{"formula": "Mn3Co13Be2Si2", "sg": "P4/mmm", "xc": "DFT-r2SCAN", "density [g/cm³]": 7.77, "cohesive energy [eV/atom]": 4.59, "states at Fermi level [per eV per atom]": 0.68}
{"formula": "Heusler MnNi₂Sb", "sg": "Fm3̄m", "experiment": "volume = 13.50 Å³/atom (diffraction)", "xc": "DFT-r2SCAN", "volume [Å³ per atom]": 14}
{"formula": "CoBr2", "sg": "P-3m1", "experiment": "formation enthalpy = -51 kcal/mol (CdI2 type, 298 K)", "xc": "DFT-r2SCAN", "formation energy [eV per atom]": -0.6}
{"formula": "hexagonal lithium fluoride", "sg": "P6₃/mmc", "experiment": "LiF (Fm-3m): cohesive energy = 850 kJ/mol; LiF (cubic, Fm-3m): density = 2.64 g/cm³ (298 K)", "xc": "DFT-r2SCAN", "density [g/cm³]": 2.31, "energy above competing phases [meV/atom]": 25, "cohesive energy [eV/atom]": 4.37}
{"formula": "Mn5Ir2PtTe2", "sg": "P4/nmm", "xc": "DFT-r2SCAN", "strain at the best match to Fe(001) that keeps its symmetry [%]": 1.3, "smallest cell that fits Fe(001) within 2% [Å²]": 16, "strain at the best simple match to Fe(001) [%]": 1.3}
{"formula": "tetragonal Co₂KSe₂", "sg": "I4/mmm", "xc": "DFT-r2SCAN", "remark": "the magnetic order is undecided", "net magnetic moment [μB per atom]": 0.0}
{"formula": "Mn2Co4SiB", "sg": "P4/mmm", "xc": "DFT-r2SCAN", "strain at the best match to Si(001) that keeps its symmetry [%]": 0.1, "smallest cell that fits Si(001) within 2% [Å²]": 15, "strain at the best simple match to Si(001) that keeps its symmetry [%]": 0.1, "strain at the best simple match to Si(001) [%]": 0.1}
{"formula": "rhombohedral ZnYPO", "sg": "R3̄m", "xc": "DFT-HSE06", "theoretical least direct gap [eV]": 1.64}
{"formula": "MnBe", "sg": "Pm-3m", "xc": "DFT-r2SCAN", "volume [Å³ per atom]": 10}
{"formula": "tetragonal Mn₂CaSi₂", "sg": "I4/mmm", "xc": "DFT-r2SCAN", "volume [Å³ per atom]": 18}
{"formula": "tetragonal TlRu₂Mn₄Te₂", "sg": "I4/mmm", "xc": "DFT-r2SCAN", "formation energy [eV per atom]": -0.3}
{"formula": "tetragonal Ba-122", "sg": "I4/mmm", "xc": "DFT-r2SCAN", "density [g/cm³]": 6.15, "energy above competing phases [meV/atom]": -93, "cohesive energy [eV/atom]": 4.11, "states at Fermi level [per eV per atom]": 0.09}
{"formula": "MnNiZn", "sg": "P-4m2", "xc": "DFT-r2SCAN", "volume [Å³ per atom]": 13}
{"formula": "Co5Si2", "sg": "P-3m1", "xc": "DFT-r2SCAN", "density [g/cm³]": 7.52, "energy above competing phases [meV/atom]": 109, "cohesive energy [eV/atom]": 4.87, "states at Fermi level [per eV per atom]": 0.92}
{"formula": "hexagonal Co₃Si", "sg": "P6₃/mmc", "case": "double counting: fixed, kelvin: 600", "experiment": "Co3Si (phase not stated): band gap = 0 eV (metallic, no gap)", "xc": "PBEsol+DMFT at 600 K with a fixed double counting, paramagnetic", "paramagnet's gap by DMFT [eV]": 0.0, "mass enhancement by DMFT": 1.7, "electronic heat capacity coefficient γ by DMFT, per formula unit [mJ/(mol K²)]": 22.9, "paramagnet's largest lasting local moment along one axis by DMFT [μB]": 0.4, "largest instantaneous local moment along one axis by DMFT [μB]": 1.47}
{"formula": "zabuyelite (dilithium carbonate)", "experiment": "optical gap = 7.5 eV (roughly, between 7.1 and 7.6 eV by the onset's assumed shape, at 295 K, by reflection electron energy loss spectroscopy)", "xc": "DFT-HSE06", "theoretical band gap [eV]": 7.2}